Calculated properties

compound	symmetry	case	theory	theoretical band gap [eV]	measured
Sr6S5Se	C2/m	+2.25% biaxial strain in the (001) plane, other dimensions held	DSH	4.3	-
rhombohedral ordered GeS₀.₂Se₀.₆Te₀.₂	R3m	+0.5% biaxial strain parallel to (0001)	v2-sregTM	0.4	-
tetragonal InPO₄	I4̄	-	HSE	5.4	InPO4 (orthorhombic, Cmcm): band gap 4.5 eV
orthorhombic Hg₃BeS₂Se₂	Fmm2	-2% biaxial strain parallel to (001)	r²SCAN	0.5	-
orthorhombic In₄PNSb₂	Amm2	-	DFT-LDA	0.0	-
GeSiO4	Cmmm	-	HSEsol	5.2	-
orthorhombic ordered In₀.₂₅Ga₀.₇₅N	Pmm2	-	GGA-PBEsol	0.9	In0.25Ga0.75N (alloy, wurtzite, P63mc): band gap 2.71 eV (film, spectroscopic ellipsometry)
Ru4NiPdAl4	Amm2	-1.5% uniaxial strain along [001]	DFT-LDA	0.0	-
tetragonal ordered AuCd₀.₅Zn₀.₅	P4/mmm	-	GGA-PBEsol	0.0	-
rhombohedral YLi₂O₆I	R3̄	at 8 GPa	HSE	5.2	-
2H-CrS₂	P6₃/mmc	-	HSE06+D3	1.3	-
tetragonal RuCaP	P4/nmm	-	r2SCAN+SOC	0.0	-
TiSiO4	Cmmm	-	DD-r2SCANH+SOC	3.2	-
cubic Zn₃Hf	Pm3̄m	-	HSE	0.0	-
orthorhombic BiLi₄RbCsSb	Pmm2	at 8 GPa	PBEsol+D3	0.9	-
monoclinic ordered AgAlS₀.₅Te₀.₅Se	C2	+0.5% biaxial strain parallel to (001)	mBEEF	2.0	-